Calculated properties

Pb7Tl2Cs6 in P1, No. 1 was studied in HSE06, where its calculated band gap equals 0.9 eV.
Within HSE06, MnCl3 in R-3c, No. 167 is found to have a calculated band gap of 0.3 eV.
Within r2SCAN, Lu4NiGa in Imm2 (no spin) is found to have a density of 10.02 g/cm³, a cohesive energy of 4.54 eV/atom and a states at Fermi level of 0.635 per eV per atom.
Within r2SCAN, Ca2SrTeO6 in Pc, No. 7 is found to have a formation energy of -2.6 eV per atom.
infinite-layer FeBaO2 (element: Fe) was studied in PBEsol+U+V, where its mean U by linear response equals 7.04 eV, its mean V to the ligands by linear response equals 1.17 eV and its d share of the valence-band top by PBEsol+U+V equals 15 %.
Within r2SCAN, rhombohedral CuLaO3 is found to have a magnetic moment of 0.0 μB per atom.
Mn2KF6 in Cm, No. 8 was studied in r²SCAN+U, where its spin polarisation of a current along its best direction equals 0.0 %, its largest altermagnetic splitting equals 0.00 eV and its mean altermagnetic splitting equals 0.000 eV.
Measurements on AlLiO2 (P41212) find a formation enthalpy of -1190 kJ/mol, or -3.08 eV/atom (298 K, Kubaschewski's thermochemical tables). AlLiO2 in P3121, No. 152 was studied in r2SCAN, where its formation energy equals -2.8 eV per atom.
YbClF in P4/nmm, No. 129 was studied in PBE0, where its magnetic moment equals 0.0 μB per atom.
Fe4OsRh3 in Im-3m was studied in r2SCAN (remark: the magnetic order is undecided), where its largest atomic moment equals 3.44 μB, its magnetisation equals 1.95 T, its size of the spin polarisation at Fermi level equals 53 % and its lead of parallel spins over the best other order equals 3.9 meV per magnetic atom.
LiMn2As2 in Immm was studied in r2SCAN, where its volume equals 21 Å³ per atom.
Experiment gives LiClO4·3H2O (P63mc) a volume of 9.38 Å³/atom (diffraction). Within r²SCAN+D4, LiClO4·3H2O in P63mc, No. 186 is found to have a volume of 9 Å³ per atom.
Ba2YMoO6 in I4/mmm was studied in r²SCAN+U, where its formation energy equals -3.1 eV per atom.
Within r²SCAN+rVV10, PbV2O6 in C2/c is found to have a volume of 12 Å³ per atom.
LiFeF4 in C2 was studied in PBE, where its formation energy equals -2.4 eV per atom.
Within r2SCAN, Pt5Gd2S8 in P-4m2, No. 115 is found to have a formation energy of -1.1 eV per atom.
TiCrO3 in R3c, No. 161 was studied in HSE06, where its volume equals 10 Å³ per atom.
CrO5S in C2/c, No. 15 was studied in r²SCAN+U, where its formation energy equals -1.7 eV per atom.
BiAgNa2 in P63/mmc, No. 194 was studied in r2SCAN, where its magnetic moment equals 0.0 μB per atom.
Au3BiS3 in P63, No. 173 was studied in HSE06, where its calculated least direct gap equals 1.74 eV.
Ac2TiO2N2 in I4/mmm was studied in r²SCANh, where its magnetic moment equals 0.0 μB per atom.
quartz-type BAsO4 was studied in PBE, where its magnetic moment equals 0.0 μB per atom.
YZnAsTe in P3m1 was studied in r²SCAN+rVV10, where its formation energy equals -1.1 eV per atom.
Measurements on LiH (Fm-3m) find a density of 0.775 g/cm³ (fcc) and a cohesive energy of 2.423 eV per atom (298.15 K, atomisation enthalpy at 298 K). LiH in Fm-3m, No. 225 was studied in PBE, where its density equals 0.82 g/cm³, its energy above competing phases equals -416 meV/atom and its cohesive energy equals 2.35 eV/atom.
SrCsCl3 in R-3, No. 148 was studied in r²SCAN+rVV10, where its formation energy equals -2.6 eV per atom.
Li2AlCrO4 in R-3m was studied in HSE06, where its volume equals 8 Å³ per atom.
In the lab, PdHgCs2Cl6 (I4/mmm) shows a volume of 30.03 Å³/atom (diffraction). PdHgCs2Cl6 in I4/mmm, No. 139 was studied in HSE06, where its volume equals 32 Å³ per atom.
Measurements on GaLiGe (hexagonal, P63mc) find a density of 4.84 g/cm³ (from lattice constants). Within r2SCAN, GaLiGe in F-43m, No. 216 is found to have a density of 4.73 g/cm³, an energy above competing phases of 47 meV/atom and a cohesive energy of 3.05 eV/atom.
Within r²SCAN+U, Fe3O2F5 in Cc is found to have a magnetic moment of 0.0 μB per atom.
Within r2SCAN, PtGd2As2 in P63/mmc, No. 194 is found to have a volume of 23 Å³ per atom.
LiMg2AlS4 in Pmn21 was studied in PBE, where its density equals 2.01 g/cm³, its energy above competing phases equals 2 meV/atom and its cohesive energy equals 3.90 eV/atom.
LiCaBN2 in P4/nmm was studied in r²SCAN+rVV10, where its density equals 2.30 g/cm³, its energy above competing phases equals 53 meV/atom and its cohesive energy equals 5.16 eV/atom.